{"compound": "IrPtGeSi", "space_group": "Pmn2_1", "system": "(100) face, 5.4 Å film", "method": "optB88-vdW", "work function [eV]": 5.02}
{"compound": "wurtzite CdSe", "space_group": "P63mc", "system": "Al substituting for Cd, 1 in 18", "method": "DFT (PBE)", "lattice constant a [Å]": 4.367, "lattice constant c [Å]": 7.151, "mean distance from the doped site to its 4 nearest neighbours [Å]": 2.470, "change in volume per atom [%]": -0.207}
{"compound": "Ti2SiGe3", "space_group": "C2", "system": "(100) face, 6.5 Å film", "method": "PET-OMat-S (machine-learned potential)", "surface energy [J/m²]": 1.41}
{"compound": "GeSiO4", "space_group": "Cmmm", "system": "neutral Ge vacancy, under +1.6% of biaxial strain in the (001) plane ({001} on the underlying tetragonal axes), 24-atom cell", "method": "DFT (PBEsol)", "remark": "doubtful: the moment doesn't fit the electron count, so bands are partly filled on this k-mesh", "net spin moment of the cell [μB]": 3.227, "largest spin moment on one atom [μB]": 0.490}
{"compound": "VMoH", "space_group": "Cm", "method": "DFT (PBE)", "bulk modulus [GPa]": 217}
{"compound": "Sb4S3Te3", "space_group": "Cm", "system": "two-dimensional (2D) nanosheet, 1 layer", "method": "MACE-MPA-0+D3(BJ) (machine-learned potential)", "formation energy [eV per atom]": -0.13}
{"compound": "ferruccite (NaBF4)", "method": "DFT (PBE)", "calculated band gap [eV]": 7.76}
{"compound": "orthorhombic PtSi", "space_group": "Pnma", "system": "(010) face, 3.6 Å film", "method": "DFT (PBE)", "surface energy [J/m²]": 1.09}
{"compound": "Ruddlesden-Popper Ba2PbO4", "system": "(001) face, 6.6 Å film", "method": "PBE0@PBE", "ionization energy [eV]": 5.10}
{"compound": "SnGeSi4O12", "space_group": "C2", "method": "MACE-MPA-0 (machine-learned potential)", "shear modulus (Hill average) [GPa]": 64.46, "Young's modulus (Hill average) [GPa]": 160.4, "highest zone-centre vibration of the computed cell [cm⁻¹]": 1088, "energy of mixing from SnSi2O6 and GeSi2O6 in the C2/c structure [meV/atom]": 6.615, "Poisson's ratio (Hill average)": 0.245, "longitudinal speed of sound in a polycrystal [km/s]": 7.071}
{"compound": "CdHgZn2S4", "space_group": "Cm", "system": "(010) face, 7.9 Å film", "method": "DFT (PBE)", "ionization energy [eV]": 5.86}
{"compound": "PbBrI", "space_group": "R3m", "system": "sheet, 2 layers", "method": "rev-vdW-DF2", "cleavage energy [J/m²]": 0.18}
{"compound": "LiPtAl2", "space_group": "Fm-3m", "system": "neutral point defect Al(Li), 32-atom cell, from the pure elements", "method": "PET-MAD-S 1.6 (machine-learned potential)", "formation energy [eV]": 1.68}
{"compound": "CdZnTe2", "space_group": "P3m1", "system": "(11-20) face, 4.4 Å film", "method": "DFT (PBE)", "electron affinity [eV]": 3.04}
{"compound": "NaCl-type CsI", "system": "(110) face, 8.1 Å film", "method": "SCAN", "ionization energy [eV]": 5.22, "experiment": "CsI (Pm-3m): ionisation energy 6.4 eV (photoemission threshold)"}
{"compound": "In2GaAl2P5", "space_group": "R3m", "method": "PET-OMat-S (machine-learned potential)", "volume [Å³ per atom]": 23.0}
{"compound": "Co2NiSi6", "space_group": "Immm", "system": "(100) face, 7.5 Å film", "method": "WC", "density of states within about 0.2 eV of the Fermi level [states/eV per atom]": 0.520}
{"compound": "SrHfO3", "space_group": "Pnma", "method": "r2SCAN meta-GGA", "formation energy [eV per atom]": -3.65, "experiment": "formation enthalpy -1784 kJ/mol (298 K, Kubaschewski's thermochemical tables)"}
{"compound": "delta3-MoN", "system": "point defect B(N) (site 2 of 2), 4.17% B", "method": "DFT (PBEsol)", "lattice constant a [Å]": 5.688, "lattice constant c [Å]": 5.638, "mean distance from the doped site to its 6 nearest neighbours [Å]": 2.177, "change in volume per atom [%]": 0.361}
{"compound": "Pt3Al", "space_group": "I4/mcm", "system": "(101) face, 8.9 Å film", "method": "DFT (PBE)", "density of states within about 0.2 eV of the Fermi level [states/eV per atom]": 0.866}
{"compound": "RuIrGeSi", "space_group": "P4mm", "system": "(110) face, 4.1 Å film", "method": "DFT (PBEsol)", "work function [eV]": 5.08}
{"compound": "InYAl2N4", "space_group": "P3m1", "system": "(11-20) face, 6.8 Å film", "method": "DFT (PBE)", "electron affinity [eV]": 3.04}
{"compound": "InGaN2", "space_group": "P-4m2", "method": "HSE06 hybrid DFT", "remark": "doubtful: it includes the strain energy of another functional's geometry", "energy of mixing from InN and GaN in the F-43m structure [meV/atom]": 52.24}
{"compound": "ZrO2", "space_group": "Pca2_1", "system": "(100) face, 5.3 Å film", "method": "DFT (PBEsol)", "remark": "doubtful: the cells may differ in a second way, such as a distortion that only some of them made, so their differences needn't come from the stated change", "surface energy [J/m²]": 1.29, "experiment": "ZrO2 (monoclinic, P21/c): mean surface energy 3.4 J/m² (surface enthalpy, anhydrous surface, averaged over facets, calorimetry on nanoparticles)"}